Simulation summary

## InV3O9 (C2/c), element: O, face: (0 1 0)
r2SCAN+U results
O vacancy formation energy E_vac at the surface: 3.21 eV

## PrCoAl4 (Pmma)
r2SCAN, from the Fermi surface results
mean free-carrier plasma frequency ω_pl: 1.93 eV

## ordered In2Se2.5S0.5 (C2/m)
hybrid DFT (HSE06) results
computed E_g^dir: 0.51 eV
computed band-gap energy (incl. SOC): 0.28 eV

## zinc blende InP (F-43m)
DFT (r2SCAN) results
volume per atom: 26 Å³ per atom
measured: volume 25.27 Å³/atom (diffraction)

## CaNi6Ge4 (P-6m2)
DFT (r2SCAN) results
formation energy: -0.4 eV per atom

## CsGdZnTe3 (Cmcm)
r2SCAN+rVV10 results
net spin moment: 0.0 μB/atom

## Ta4BTe8 (Pbam), interstitial Cu
r2SCAN+rVV10 results
binding energy of a single interstitial Cu atom: -0.18 eV
change in cell volume induced by one extra copper atom: 9.6 Å³
Δμ_tot of the cell upon incorporation of a single Cu atom: 0.00 μ_B

## CaZrV2O8 (I-4m2)
DFT (r2SCAN) results
volume per atom: 13 Å³ per atom

## KInTe2 (I4/mcm)
DFT (r2SCAN) results
formation energy: -0.9 eV per atom

## CaSc2O4 (Pnma)
r2SCAN+rVV10 results
volumetric mass density: 3.96 g/cm^3
E_hull (compound itself excluded from the hull): -24 meV/atom
cohesive energy per atom: 6.90 eV per atom
measured: density 3.89 g/cm³

## rhombohedral BiFeO3 (R3c), (11-20) surface, on: cation
r2SCAN+U results
remark: with the H2O split
energy of adsorption of H2O at a metal or metalloid ion site: -1.58 eV
E_ads(CO) − E_ads(H2O) on a metal or metalloid ion: 1.15 eV

## Ti2VIn (P4/mmm)
DFT (r2SCAN) results
formation energy: -0.2 eV per atom

## CsTmCdTe3 (Cmcm)
r2SCAN+rVV10 results
formation energy: -1.3 eV per atom

## Th2Zn17-type Sm2Fe15Al2 (R-3m)
DFT (r2SCAN) results
formation energy: 0.0 eV per atom

## MgCdZn2S4 (I-4)
r2SCAN+rVV10 results
formation energy: -1.1 eV per atom

## Rh2AlGe2 (P-3m1)
DFT (r2SCAN) results
net spin moment: 0.0 μB/atom

## LiZn14Ge16AsO48 (R3), no spin
r2SCANh results
formation energy: -1.8 eV per atom

## AgInSnSe4 (I-4)
hybrid DFT (HSE06) results
computed E_g^dir: 1.62 eV

## BaNb2O6 (Pbam), (001) surface plane
the study of adsorption in HSE06+D4 (starting from r2SCAN's structures) results
adsorption energy E_ads of CO calculated using HSE06 with the D4 dispersion correction: -0.34 eV

## Rb2PdF5 (P4/mmm)
hybrid DFT (HSE06) results
computed E_g^dir: 2.99 eV

## Pb15FeS48 (Cm)
r2SCAN+rVV10 results
formation energy: -0.2 eV per atom

## Sc6Te2Se (C2/m), (101) surface
DFT (r2SCAN) results
WF: 3.0 eV

## BiGaO4 (Cmmm)
r2SCAN, with faces that a learned potential relaxed and DFT didn't results
E_form of a 5 nm particle from MLFF-relaxed slabs not re-relaxed in DFT: -1.267 eV per atom

## Ti7GeO16 (Pc), (10-1) surface
DFT (r2SCAN) results
surface energy per unit area: 1.2 J/m^2